Na2SO4-V: theory against experiment

Cohesive energy
- experiment: 2877.2 kJ/mol, or 4.26 eV per atom (298 K)
- calculated, r²SCAN: 4.32 eV/atom
- calculated, r2SCAN+rVV10: 4.4 eV/atom
- calculated, PBE: 4.33 eV/atom

Density
- experiment: 2.698 g/cm³ (given as specific gravity)
- experiment: 2.7 g/cm³ (thenardite)
- calculated, LDA: 2.836 g/cm³
- calculated, r²SCAN: 2.7 g/cm³
- calculated, PBEsol: 2.655 g/cm³
- calculated, r2SCAN+rVV10: 2.75 g/cm³
- calculated, PBE: 2.553 g/cm³
- calculated, PBE+D3(BJ): 2.686 g/cm³

Formation energy
- experiment: -1387.1 kJ/mol, or -2.0537 eV/atom (formation enthalpy, 298.15 K)
- calculated, PBE: -1.796 eV/atom
- calculated, HSE06: -1.882 eV/atom
- calculated, PBEsol: -1.887 eV/atom
- calculated, RPBE: -1.666 eV/atom
- calculated, HSEsol: -1.957 eV/atom
- calculated, B3LYP: -1.901 eV/atom
- calculated, MACE-MPA-0 (machine-learned potential): -1.968 eV/atom
- calculated, r2SCAN+rVV10: -2.009 eV/atom
- calculated, r2SCAN+D3: -2.012 eV/atom
- calculated, LDA: -2.134 eV/atom
- calculated, PBE0: -1.889 eV/atom
- calculated, HSE06+D3: -1.974 eV/atom
- calculated, revPBE: -1.672 eV/atom
- calculated, r²SCAN: -1.969 eV/atom

Bulk modulus
- experiment: 43.4 GPa (thenardite, single crystal, 298 K, adiabatic)
- calculated, r²SCAN: 48 GPa

Highest zone-center phonon (calculated without LO-TO splitting)
- experiment: 1154 cm⁻¹ (thenardite, Raman spectroscopy)
- calculated, PBEsol: 1101 cm⁻¹
- calculated, PBE+D3(BJ): 1092 cm⁻¹
- calculated, r2SCAN+rVV10: 1153 cm⁻¹
- calculated, r²SCAN: 1150 cm⁻¹

Static dielectric constant
- experiment: 7.9 (298 K)
- calculated, PBE: 5.988
- calculated, BLYP: 6.35
- calculated, revPBE+D3: 5.4
- calculated, PBEsol: 5.849
- calculated, PBE+D3: 5.49
- calculated, LDA: 5.31
- calculated, HSE06: 5.77
- calculated, r2SCAN0: 5.21
- calculated, r2SCAN+D4: 5.18
- calculated, PBE0: 5.76
- calculated, r2SCAN+D3: 5.08
- calculated, r²SCAN: 5.3
- calculated, r2SCANh: 5.25
- calculated, HSE06+D3: 5.12

Volume
- experiment: 12.67 Å³/atom (diffraction)
- calculated, B3LYP: 12.93 Å³/atom
- calculated, PBE+D3: 12.62 Å³/atom
- calculated, PBE+D3(BJ): 12.54 Å³/atom
- calculated, PET-OMat-S (machine-learned potential): 13.13 Å³/atom
- calculated, MACE-MPA-0 (machine-learned potential): 13.31 Å³/atom
- calculated, PBEsol: 12.68 Å³/atom
- calculated, BLYP: 13.49 Å³/atom
- calculated, r²SCAN: 12.48 Å³/atom
- calculated, PBE: 13.15 Å³/atom
- calculated, PBE0: 12.76 Å³/atom
- calculated, HSEsol: 12.38 Å³/atom
- calculated, RPBE: 14.1 Å³/atom
- calculated, LDA: 11.82 Å³/atom
- calculated, HSE06: 12.78 Å³/atom

Shear modulus
- experiment: 22.3 GPa (thenardite, single crystal, 298 K, isotropic average)
- calculated, r²SCAN: 25 GPa